First-principles data

EAM (force field) predicts that Pd3Pt2Ni3 in R3m, rhombohedral (under 8 GPa) has a volume per atom of 13 Å³ per atom.
GGA-PBEsol predicts that MgPb3Sn2Te6 in P3m1, trigonal has a volume per atom of 31 Å³ per atom.
GGA-PBEsol predicts that Ag2GeTe3 in Cmc21, orthorhombic ((100) plane strained biaxially by -3%) has a volume per atom of 29 Å³ per atom.
r²SCAN gives body-centered cubic aluminum (under 2.5 GPa) a volume per atom of 16 Å³ per atom. When Al (Fm-3m) at ambient pressure is measured, the volume is 16.60 Å³/atom (diffraction).
PET-OMat-S (machine-learned potential) predicts that PuAl2 in Cmmm, orthorhombic (remark: doubtful: it relaxed to a cell whose proportions differ from the given one's by over 8%) has a volume per atom of 20 Å³ per atom.
GGA-PBEsol gives B-Ta2O5 in C2/c (+1.5% uniaxial strain along [100]) a volume per atom of 12 Å³ per atom. Measurements on unstrained Ta2O5 (Pmmm) find a volume of 12.73 Å³/atom (diffraction).
r²SCAN gives Al4BN4As in R3m (at 1 GPa) a volume per atom of 12 Å³ per atom.
GGA-PBEsol gives ordered Mg0.25Zn0.75Se in Cm, monoclinic (Cm configuration, 46% heteroatomic pairs) a volume per atom of 23 Å³ per atom.
r²SCAN gives ordered Zr0.75Hf0.25O2 in Pmm2, orthorhombic a volume per atom of 11 Å³ per atom.
PET-OMat-S (machine-learned potential) gives Hg3ZnS4 in Amm2 (Imm2 order) a volume per atom of 25 Å³ per atom.
PET-OMAD-S (machine-learned potential) predicts that CdZn2S2Se in R3m, rhombohedral has a volume per atom of 22 Å³ per atom.
HSE06+D3 predicts that krypton in Fm-3m, cubic (under 6 GPa) has a volume per atom of 31 Å³ per atom.